Simulation summary

* Mo₄SSe₇ (space group P3m1), Nb_Mo (site 4 of 4), 25% Nb doping: PBE+D3(BJ) a 3.292 Å, c-axis length 25.14 Å, average distance from the dopant site to its 6 nearest neighbors 2.569 Å, ΔV_atom/V_atom 1.601 %
* Mg2Hg (space group Pnma), Al substituting for Hg, 1 in 8: PBEsol average DOS within approximately ±0.4 eV of the Fermi level 0.346 states/eV per atom
* SnReS₃Se (space group P3m1), Ta_Sn, 1 out of 4: PBE+D3(BJ) substitution energy -2.3 eV
* CaSb₂, (010)-oriented film, ~9 Å thick, outermost Ca replaced by Eu: PBE+U magnetic moment 1.2 μB/atom
* antifluorite K₂O (110) surface (space group Fm3̄m), 9.0 Å thin film: HSE06 calculated minimum direct band gap 1.994 eV
* Ta₆C₂N (space group P312), neutral Nᵢ, supercell size: 27 atoms, reference: pure elements: PBE defect formation energy -0.4 eV
* CuRh₂O₄ (space group Fd3̄m): PBE maximum atom-resolved spin moment 0.235 Bohr magnetons; vs experimental value: CuRh2O4 (I41/amd): ordered moment 0.56 μB (for Cu, reduced by quantum fluctuations, at 4 K, by neutron diffraction, on a powder)
* K₂Na₃Cl₅ (space group I4/mmm): r2SCAN volume per atom 26 A^3/atom
* AlNO4 (space group I-4), (100) surface, 4.6 Å film: PBE+D3 calculated minimum direct band gap 3.200 eV
* Ti (101̄0) surface (space group P6/mmm), 16.7 Å thin film: r2SCAN γ_surf 2.3 J m⁻²; vs experimental value: Ti (phase not stated): mean surface energy 1.7 J/m² (high temperature, printed temperature unit doubtful)
* Zn₅S₃Se₂ (112̄0) surface (space group R3m), 7.7 Å thin film: PBEsol electron affinity χ 3.6 eV
* SiSSe (space group P3m1), 2D sheet, 1L: LDA (remark: doubtful) electron affinity χ 5.3 eV
* ScInN₂ (space group Pmm2): PBEsol (remark: doubtful) hole conductivity effective mass (directional harmonic mean) 0.783 m_e
* Cd₄S₃Se (space group P3m1), neutral Cuᵢ, supercell size: 32 atoms, reference: pure elements: PET-MAD-S 1.6 (machine-learned potential) defect formation energy 1.1 eV
* rhombohedral Bi₂Se₃ (space group R3̄m): MACE-MPA-0+D3(BJ) (machine-learned potential) volume per atom 28 A^3/atom; vs experimental value: volume 28.38 Å³/atom (diffraction)
* MoSTe (space group P3̄m1), 2D sheet, layer count 2: HSE06 calculated VBM–CBM gap 1.3 eV
* In₃Al₂GaN₆ (space group P31m), neutral V_In, supercell size: 36 atoms, reference: pure elements: PET-OMat-S (machine-learned potential) defect formation energy 5.8 eV
* zinc blende SnGe: AM05 volume per atom 29 A^3/atom
* AgCuIn₂S₄ (100) surface (space group I4̄), 5.6 Å thin film: PBEsol ionization potential 5.1 eV
* Ta₆NbRu₅Cu₂ (space group Pm), neutral V_Ru (site 1 of 5), simulation box of 28 atoms: r2SCAN average DOS within approximately ±0.4 eV of the Fermi level 0.578 states/eV per atom
* cubic spinel ZnIn₂O₄: PBE volume per atom 13 A^3/atom
* TiNiSi (space group F-43m), (110) surface, 7.9 Å film: PBE (remark: doubtful: the gap is so narrow that the bands may be crossed or inverted) calculated VBM–CBM gap 0.1 eV
* BaCdAs₂O₇ (space group P1̄): MACE-MPA-0 (machine-learned potential) volume per atom 15 A^3/atom
* Na₂Sr₂CS (space group P6̄), Br_S (site 2 of 3), 1 out of 6: HSE06 calculated energy gap between occupied and unoccupied states 0.000 eV